GGA-PBEsol predicts that VCr8 (I4/mmm, No. 139) has a bulk modulus of 273 GPa.

GGA-PBEsol gives Fr2Ni3Te4 (Fmmm, No. 69) a bulk modulus of 19 GPa.

r²SCAN gives GaAl3As2SbP (Pm, No. 6) a bulk modulus of 72 GPa.

GGA-PBEsol gives GaAlSTeSe (P1) a bulk modulus of 29 GPa.

EAM (force field) gives Pd5Ag4 (I4/mmm, No. 139) a bulk modulus of 146 GPa.

GGA-PBEsol gives Th3Pt4 (R-3, No. 148) a bulk modulus of 143 GPa.

GGA-PBEsol predicts that Be3ZnTe2S2 (Cmm2, No. 35) has a bulk modulus of 71 GPa.

MACE-MPA-0 (machine-learned potential) predicts that Ti3Ni2AgAl15 (Cm) has a bulk modulus of 95 GPa.

PET-MAD-S 1.6 (machine-learned potential) predicts that KLaSSe (R3m, No. 160) has a bulk modulus of 36 GPa.

SevenNet-l3i5 (machine-learned potential) gives Pd4Cu3Sn2 (C2/m) a bulk modulus of 130 GPa.

GGA-PBEsol predicts that Ge8S3SeTe4 (Cm) has a bulk modulus of 40 GPa.

MACE-MPA-0 (machine-learned potential) gives MgAlInSnO6 (R3, No. 146) a bulk modulus of 169 GPa.

GGA-PBEsol gives MgHg3SeTe3 (R3m, No. 160) a bulk modulus of 42 GPa.

GGA-PBEsol gives Zn6GeO8 (Fm-3m, No. 225) a bulk modulus of 165 GPa.

r²SCAN predicts that NiIr2Si2 (C2/m, No. 12) has a bulk modulus of 231 GPa.

GGA-PBEsol predicts that La4In2O (I4/mmm) has a bulk modulus of 57 GPa.

PET-OMat-S (machine-learned potential) predicts that Zr4WGe3 (I4/mcm, No. 140) has a bulk modulus of 141 GPa.

GGA-PBEsol predicts that Mn3Ni2 (P4/mmm, No. 123) (remark: doubtful) has a bulk modulus of 170 GPa.

PET-OMat-S (machine-learned potential) predicts that MgPdAuZn (F-43m, No. 216) has a bulk modulus of 105 GPa.

GGA-PBEsol gives ScAuAg (P4/mmm, No. 123) a bulk modulus of 122 GPa.

PET-MAD-S 1.6 (machine-learned potential) gives scheelite-type yttrium arsenate a bulk modulus of 154 GPa. Experimentally, it has a bulk modulus of 149 GPa (powder, 295 K, synchrotron XRD in a diamond-anvil cell).

PET-OMat-S (machine-learned potential) predicts that Hf2Ti3CN4 (I4mm) has a bulk modulus of 245 GPa.

PET-OMat-S (machine-learned potential) predicts that Sr2MgAu (P4/mmm, No. 123) has a bulk modulus of 26 GPa.

HSE gives dihafnium silicide (P-62m, No. 189) a bulk modulus of 146 GPa.

PET-OMat-S (machine-learned potential) predicts that CoCuSn6 (R-3) has a bulk modulus of 57 GPa.

SevenNet-l3i5 (machine-learned potential) predicts that Rb2AsOF5 (I4mm, No. 107) has a bulk modulus of 14 GPa.

MACE-MPA-0+D3(BJ) (machine-learned potential) gives Hg2SnGeAsP3 (P1) a bulk modulus of 71 GPa.

MACE-MPA-0 (machine-learned potential) gives VFe2Pd6 (Fmmm) a bulk modulus of 162 GPa.

MACE-MPA-0 (machine-learned potential) predicts that Fe4Sb4Se3S (P1, No. 1) has a bulk modulus of 114 GPa.

PET-OMat-S (machine-learned potential) gives TaCrP (P-62m, No. 189) a bulk modulus of 243 GPa.

PET-OMAD-S (machine-learned potential) gives PtCuAl3 (P3m1, No. 156) a bulk modulus of 120 GPa.

SevenNet-l3i5 (machine-learned potential) predicts that VNbCSn (P-6m2) has a bulk modulus of 172 GPa.